Compound  Space group  System  Functional  Remark  Result  experimental value
PbGeCSi  No. 6  -  PBEsol  doubtful  average DOS within approximately ±0.2 eV of the Fermi level 0.208 states/eV per atom  -
Ni4FeRu3  R-3m  -  PBE  -  average DOS within approximately ±0.2 eV of the Fermi level 1.453 states/eV per atom; spin polarization near the Fermi level -14.78 %; highest spin moment of any atom 2.523 μ_B  -
SnPbSeTe  R3m  -  r2SCAN  doubtful: it includes the strain energy of another functional's geometry  formation energy from the elements -0.45 eV/atom  -
Sb4Se3Te3  Pm  -1% uniaxial strain along [100]  LDA  -  cell volume per atom 29.4 Å3/atom  -
SbAsN2  -  free-standing 2D crystal, biaxial in-plane strain ε = +2.25%  revPBE  -  ionization potential (IP) 4.67 eV  -
M'-TaYO4  -  (100) biaxial strain, ε = +1.5%  PBEsol  -  a-axis lattice constant 5.054 Å; b-axis lattice constant 5.503 Å; unit-cell edge length c 5.366 Å; ρ 7.482 g/cm^3; ⟨dNN⟩ 1.982 Å; shortest O–neighbor distance in the first coordination shell 1.877 Å  TaYO4 (M' monoclinic, P2/c): density = 7.55 g/cm³ (lightly doped phosphor); TaYO4 (P2/c): a = 5.11, c = 5.292 Å (XRD, on the paper's own axes)
Ge4S3Se5  C2  -  optB88-vdW  -  effective mass of electrons 0.63 m_e  -
InAlS3  R3c  +1% biaxial strain in the (0001) plane  PBEsol  -  cell volume per atom 19.5 Å3/atom  -
Ta2VN3  P3  -  MACE-MPA-0 (machine-learned potential)  -  Voigt–Reuss–Hill shear modulus 94.19 GPa; Hill Young's modulus EH 254.4 GPa; elastic tensor component C11 412.8 GPa; elastic tensor component C12 245.2 GPa; elastic tensor component C13 190.2 GPa; elastic tensor component C33 471.0 GPa  -
Hf2AgCd  P4mm  +3% biaxial strain in the (001) plane, other dimensions held  PBE  -  calculated electronic band gap 0.00 eV  -
Ge3HfO8  No. 10  -  PBEsol  -  wavenumber of the lowest-lying optical phonon at the Brillouin zone centre (negative if imaginary) 111.0 cm^-1; direction-averaged optical dielectric constant 4.623; isotropically averaged refractive index n(λ → ∞) 2.150  -
Pb2SSe  No. 227  -  WC  doubtful: it includes the strain energy of another functional's geometry  formation energy from the elements -0.54 eV/atom  -